When ZnRh<sub>5</sub>Co<sub>4</sub> [P4/mmm] (under uniaxial strain of +1% in the [100] direction) is calculated with GGA-PBEsol, the atomic volume is 12.3 Å³/atom.
We ran PET-OMat-S (machine-learned potential) on TcCaBa<sub>2</sub>O<sub>6</sub> [I4/m] and found that its Hill shear modulus is 56.32 GPa, its Young's modulus (Voigt–Reuss–Hill average) is 144.4 GPa, its second-order elastic constant C<sub>11</sub> is 183.2 GPa, its second-order elastic constant C<sub>12</sub> is 82.71 GPa, its second-order elastic constant C<sub>13</sub> is 65.19 GPa and its second-order elastic constant C<sub>33</sub> is 201.2 GPa.
We ran PET-OMAD-S (machine-learned potential) on tetragonal barium tungstate (under uniaxial strain of -2.4% in the [001] direction) and found that its strain energy E<sub>s</sub> is 1.727 meV/atom and its uniaxial stress (tension positive) is -1.371 GPa.
We ran r²SCAN on tetragonal yttrium dicarbide [I4/mmm] (under uniaxial strain of -1% in the [110] direction) and found that its atomic volume is 13.8 Å³/atom. In experiments on unstrained YC2 (I4/mmm), the volume is 13.95 Å³/atom (diffraction).
When InAlB<sub>8</sub>P<sub>6</sub>Sb<sub>4</sub> [Pm] (under uniaxial strain of +1% in the [010] direction) is calculated with GGA-PBEsol, the strain energy E<sub>s</sub> is 0.896 meV/atom and the uniaxial stress (tension positive) is 1.935 GPa.
When YLa<sub>3</sub>Ca<sub>2</sub>O<sub>8</sub> [Amm2] is calculated with HSE, the calculated lowest direct band-gap energy E<sub>dir</sub> is 3.979 eV and the median photon energy of the optical transitions is 8.996 eV.
When Ti2Fe7 [Fmmm] is calculated with GGA-PBEsol, the aggregate compressional wave velocity V<sub>P</sub> is 5.736 km s⁻¹, the aggregate shear-wave velocity V<sub>S</sub> is 2.842 km s⁻¹ and the Debye temperature from elastic wave velocities is 418.0 K.
We ran PET-OMAD-S (machine-learned potential) on AgCd<sub>3</sub>Sc<sub>8</sub> [C2/m] ([010], [100] shear strain component = +1.12%) and found that its strain energy E<sub>s</sub> is 0.250 meV/atom and its σ<sub>shear</sub> is 0.329 GPa.
When GaRu<sub>2</sub>V [P4<sub>2</sub>/mmc] is calculated with r²SCAN (remark: doubtful), the DOS within ~0.4 eV of E<sub>F</sub> is 0.377 states/eV per atom.
We ran r²SCAN on AlB<sub>4</sub>N<sub>5</sub> [I-4m2] and found that its atomic volume is 6.7 Å³/atom.
We ran MACE-MPA-0 (machine-learned potential) on Mg<sub>5</sub>Eu [C2/m] (remark: doubtful: it relaxed to a cell whose proportions differ from the given one's by over 8%; without LO-TO splitting) and found that its highest optical phonon frequency at Γ is 230 1/cm.
We ran WC on ZnTe [Pnma] (at 1 GPa) and found that its calculated lowest direct band-gap energy E<sub>dir</sub> is 1.460 eV. Experimentally, ZnTe (cubic, F-43m) at ambient pressure has a band gap of 2.28 eV (300 K, direct).
We ran r²SCAN+D3(BJ) on α-mercury sulfide (remark: doubtful) and found that its E<sub>f</sub> is -0.27 eV per atom. When it is measured, the formation enthalpy is -58.2 kJ/mol (298 K, tabulated standard enthalpy of formation).
We ran PET-OMAD-S (machine-learned potential) on molybdenum diphosphide [Cmc2<sub>1</sub>] (under uniaxial strain of -1.5% in the [100] direction) and found that its atomic volume is 14.2 Å³/atom.
We ran GGA-PBEsol on Pd<sub>3</sub>V [Fmmm] (+2% biaxial strain parallel to (001), zero out-of-plane strain) and found that its average nearest-neighbor distance is 2.740 Å, its shortest V nearest-neighbour distance is 2.740 Å and its largest V–ligand distance in the first coordination shell is 2.753 Å.
When carbon dioxide [Pa-3] is calculated with DFT-LDA, the atomic volume is 12.4 Å³/atom. When CO2 (Pa-3) is measured, the volume is 14.82 Å³/atom (150 K, diffraction).
We ran GGA-PBEsol on Pd<sub>2</sub>Sr<sub>2</sub>GeSi [P4mm] and found that its E<sub>f</sub> is -0.67 eV per atom.
We ran HSE on Pd<sub>6</sub>MnTa [P4/mmm] (under 5 GPa pressure) and found that its net spin moment is 0.59 μ_B/atom.
When C<sub>5</sub>H<sub>8</sub>NO<sub>3</sub>PS [P2<sub>1</sub>/c] (under 4.5 GPa pressure) is calculated with r²SCAN+D3(BJ), the atomic volume is 8.6 Å³/atom. In experiments on C5H8NO3PS (P21/c) at ambient pressure, the volume is 10.40 Å³/atom (200 K, diffraction).
We ran M06-HF on AlHg<sub>2</sub>CuSe<sub>4</sub> [Cm] (under uniaxial strain of +2% in the [001] direction) and found that its calculated band gap is 5.71 eV.
When TiO [Fm-3m] is calculated with LAK, the calculated band gap is 0.00 eV.
We ran SevenNet-0 (machine-learned potential) on LaLu2O4 [Cmcm] (remark: without LO-TO splitting) and found that its highest optical phonon frequency at Γ is 438 1/cm.
When LaNbO4 [I41/amd] is calculated with GGA-PBEsol, the second-order elastic constant C<sub>33</sub> is 256.8 GPa, the second-order elastic constant C<sub>44</sub> is 29.86 GPa, the Voigt-Reuss-Hill Poisson ratio ν<sub>VRH</sub> is 0.364, the aggregate compressional wave velocity V<sub>P</sub> is 5.681 km s⁻¹, the aggregate shear-wave velocity V<sub>S</sub> is 2.629 km s⁻¹ and the Debye temperature from elastic wave velocities is 348.7 K.
We ran HSEsol on SnTeSe [P-3m1] and found that its calculated band gap is 0.00 eV.